{"formula": "hexagonal diamond Si", "sg": "P63/mmc", "case": "+1.6% uniaxial strain along [11-20]", "xc": "rSCAN", "average volume per atom [Å3/atom]": 20.3, "experiment": "unstrained Si (Fd-3m): volume = 20.02 Å³/atom (diffraction)"}